Computed values

r2SCAN+rVV10 gives Cs2Al5F17 (Immm) a volume per atom of 14.0 Å^3/atom.
DFT-PBE predicts that KNa5O3 (P3m1) has a volume per atom of 16.4 Å^3/atom.
r2SCAN+U gives BaV2F6 (P63/mmc) a volume per atom of 16.2 Å^3/atom.
As measured, MgMoO4 (C2/m) has a volume of 13.23 Å³/atom (293 K, diffraction). DFT-PBE predicts that magnesium molybdate (MgMoO4) (P6422) has a volume per atom of 21.7 Å^3/atom.
HSEsol gives Cs2NaAuBr6 (I4/mmm) a volume per atom of 34.6 Å^3/atom.
r2SCAN+rVV10 gives boron oxyfluoride (BOF) (Cmc21) a volume per atom of 9.8 Å^3/atom.
DFT-r2SCAN predicts that ThMn2SnC (Cmcm) has a volume per atom of 18.4 Å^3/atom.
DFT-HSE06 gives Ac2ZnZrO6 (C2/m) a volume per atom of 13.9 Å^3/atom.
DFT-r2SCAN predicts that Na6MgCl8 (Fm-3m) has a volume per atom of 23.1 Å^3/atom.
In the lab, LiMgPdSn (F-43m) shows a volume of 16.54 Å³/atom (diffraction). DFT-PBE gives LiMgPdSn (F-43m) a volume per atom of 17.3 Å^3/atom.
r2SCAN+D4 gives (HClO)(Cl2O) (P21) a volume per atom of 21.7 Å^3/atom.
DFT-r2SCAN predicts that TiNi6Al (P4/mmm) has a volume per atom of 11.2 Å^3/atom.
Experimentally, LaMg (Pm-3m) has a volume of 31.17 Å³/atom (diffraction). DFT-r2SCAN predicts that B2 LaMg (Pm-3m) (no spin) has a volume per atom of 31.5 Å^3/atom.
DFT-r2SCAN gives SrRu2P2 (I4/mmm) a volume per atom of 18.4 Å^3/atom.
DFT-r2SCAN gives Sc2CuAl3 (P63/mmc) a volume per atom of 17.0 Å^3/atom.
r2SCAN+rVV10 gives NaNiSe (P4/nmm) a volume per atom of 17.4 Å^3/atom.
r2SCAN+rVV10 predicts that BaPbBi2 (P4/mmm) has a volume per atom of 33.3 Å^3/atom.
DFT-PBE gives Y3URu4 (I-43m) a volume per atom of 19.6 Å^3/atom.
DFT-r2SCAN predicts that Pd2PtAu (R-3m) has a volume per atom of 15.6 Å^3/atom.
Experiment gives SrO (Fm-3m) a volume of 17.19 Å³/atom (298 K, diffraction). DFT-r2SCAN predicts that strontia (SrO) (R3m) has a volume per atom of 20.1 Å^3/atom.
r2SCAN+rVV10 predicts that Cs2K4TlP3 (P1) has a volume per atom of 35.1 Å^3/atom.
DFT-r2SCAN predicts that Li2CdSi (P2/m) has a volume per atom of 16.4 Å^3/atom.
DFT-r2SCAN predicts that CdVF4 (I41md) has a volume per atom of 13.8 Å^3/atom.
DFT-PBE predicts that EuCo2P2 (I4/mmm) has a volume per atom of 15.4 Å^3/atom.